Ga3 In1 O6 (No. 2), start: r²SCAN / GW (G₀W₀@r2SCAN) / computed bandgap energy 4.37 eV [experiment: (In0.25Ga0.75)2O3 (alloy): band gap 4.55 eV (film)]
Ag1 F4 Mn1 (No. 14) / hybrid DFT (HSE06) / computed bandgap energy 3.49 eV
AgInMo2O8 (C2/c) / hybrid DFT (HSE06) / computed bandgap energy 4.39 eV [experiment: AgInMo2O8 (phase not stated): optical gap 2.25 eV (powder, nanostructure, hydrothermal nanosheets, from absorption edge, UV-vis diffuse reflectance)]
MgBeSn2As4 (I-4) / HSE06 with spin-orbit coupling / computed bandgap energy 1.15 eV
wurtzite indium phosphide / DFT (r2SCAN) / computed bandgap energy 1.10 eV [experiment: InP (P63mc): band gap 1.42 eV (nanostructure, 300 K, photoluminescence)]
Ag2 Ca1 Se2 (No. 164) / hybrid DFT (HSE06) / computed bandgap energy 1.52 eV
O4 Ti2 V1 (No. 43) / hybrid DFT (HSE06) / computed bandgap energy 1.40 eV
Cu4 O32 Se1 W7 Y4 (No. 1) / hybrid DFT (HSE06) / computed bandgap energy 1.56 eV